Simulation summary

lead niobium oxide (PbNbO3) (Pm-3m) by LDA → electronic density of states near the Fermi level (within about 0.4 eV) 0.374 states/eV per atom
ZrHfS2Se2 (P2/m), freestanding sheet, 1 layer by PBE0@PBE → electron affinity χ 4.51 eV
manganese vanadium oxide (MnVO4) (Cmmm) by SevenNet-l3i5 (machine-learned potential) → bulk modulus B 208 GPa
ordered SnS1.5Se0.5 (P3m1), neutral Sn_i, 24-atom cell, from the pure elements by PBE+D3(BJ) → E_form 0.36 eV
ordered Hf0.5Ti0.5Ge(010) surface (Amm2), 3.8 Å film by r²SCAN+rVV10 → electronic density of states near the Fermi level (within about 0.2 eV) 0.994 states/eV per atom
GST124 (R3m), freestanding sheet, 2 layers by r²SCAN+rVV10 (remark: doubtful) → E_vac − E_VBM 5.22 eV
NiAs2, (111) film, about 10 Å thick by LDA → workfunction 4.80 eV
InAl4Sb5 (Cm), neutral Al vacancy (site 2 of 4), 30-atom cell by PBE → mean radial displacement of the defect's first coordination shell (positive outward) -0.219 Å, maximum atomic displacement in the host lattice 0.273 Å
Bi2As2Se3Te3 (Pm) by PET-OMAD-S+D3(BJ) (machine-learned potential) → G_VRH 22.90 GPa, Hill-averaged Young's modulus 59.80 GPa, frequency of the highest optical mode at Γ in the computed cell 188.6 cm^-1
molybdenum (Im-3m), Fe_Mo, 1 in 32 by PET-OMat-S (machine-learned potential) → substitution energy 0.73 eV
Fe3CoNi8 (Pmmm) by PBE → electronic density of states near the Fermi level (within about 0.4 eV) 0.791 states/eV per atom, spin polarization near EF -53.84 %, largest local magnetic moment (spin contribution) 2.842 μ_B
lanthanum yttrium copper antimonide (LaYCu2Sb4) (P4mm), neutral B_i, 32-atom cell, from the pure elements by r²SCAN (remark: doubtful: it includes the strain energy of another functional's geometry) → E_form 2.61 eV
B2 CuPd(110) surface, 18.8 Å film by r²SCAN → workfunction 5.04 eV
zinc sulfide (Cm), neutral V_S (site 5 of 5), 30-atom cell, Zn-rich by r²SCAN → E_form 2.11 eV
monoclinic AlNbO4 (C2/m) by LDA → formation enthalpy -3.23 eV per atom
BiSbTe3 (C2/m), sheet, 2 layers by PBE+D3(BJ) → E_vac − E_VBM 4.80 eV
indium aluminum gallium sulfide (In2AlGaS6) (R3) by PBEsol → direction-averaged hole mass mh (harmonic mean) 0.631 m0, G_VRH 30.45 GPa, Hill-averaged Young's modulus 81.63 GPa, frequency of the highest optical mode at Γ in the computed cell 359.3 cm^-1, energy of mixing ΔE_mix (reference states: InGaS3 and InAlS3, both in space group R3c) 1.812 meV/atom, ν_VRH 0.340
ZnPb (Pm-3m), (110) surface, 7.8 Å film by r²SCAN → electronic density of states near the Fermi level (within about 0.2 eV) 0.498 states/eV per atom
Zn2MgS2Se(100) surface (I-4m2), 4.0 Å film by PBE → mean NN distance 2.315 Å, film thickness (nucleus to nucleus) 3.665 Å, min. internuclear distance 2.256 Å
rock salt hafnium carbide(001) surface, 4.6 Å film by PBEsol → workfunction 3.13 eV [expt.: HfC (Fm-3m): work function = 3.47 eV (298 K)]
Cr2AgK2RbO8 (P-3m1) by vdW-DF-cx (remark: doubtful) → direction-averaged hole mass mh (harmonic mean) 5.629 m0
CdPO3 (R3) by SevenNet-0+D3(BJ) (machine-learned potential) → V/N 16.8 Å³/atom
magnesium cadmium zinc sulfide (MgCdZn2S4) (R3m) by PBEsol → a-axis length 3.917 Å, unit-cell edge length c 38.65 Å, mass density 3.839 g/cm^3, mean NN distance 2.362 Å, min. internuclear distance 2.313 Å
thallium vanadium sulfide (I-43m), Se_S, 1 in 16 by MACE-MPA-0 (machine-learned potential) → substitution energy 0.12 eV
HfN (P63/mmc) by PBE → V/N 11.7 Å³/atom [expt.: HfN (Fm-3m): volume = 11.53 Å³/atom (diffraction)]
SnZrGeSiO8 (Pm), N_O (next to 2 Ge and 1 Sn), 12.5% N by WC → total spin magnetic moment of the cell 1 μ_B, largest local magnetic moment (spin contribution) 0.578 μ_B
ordered Mg0.2Zn0.8S (Imm2) by HSE03 → calculated energy gap 3.33 eV
TiWAlC (P-3m1) by PBEsol → electronic density of states near the Fermi level (within about 0.4 eV) 0.363 states/eV per atom
GeSb2Se4 (R3m) by rev-vdW-DF2 → elastic modulus C44 28.44 GPa, ν_VRH 0.239
Ca-Mg-Fe compound CaMg9Fe2 (P6/mmm) by LDA (remark: doubtful: it includes the strain energy of another functional's geometry) → formation enthalpy 0.22 eV per atom
SnGe (P3m1), neutral Sn vacancy (site 2 of 4), 32-atom cell by r²SCAN → electronic density of states near the Fermi level (within about 0.4 eV) 0.279 states/eV per atom
IGZO (R3m), F_O (next to 3 In and 1 Zn), 1 in 16 by r²SCAN+D3(BJ)-ATM → substitution energy 0.37 eV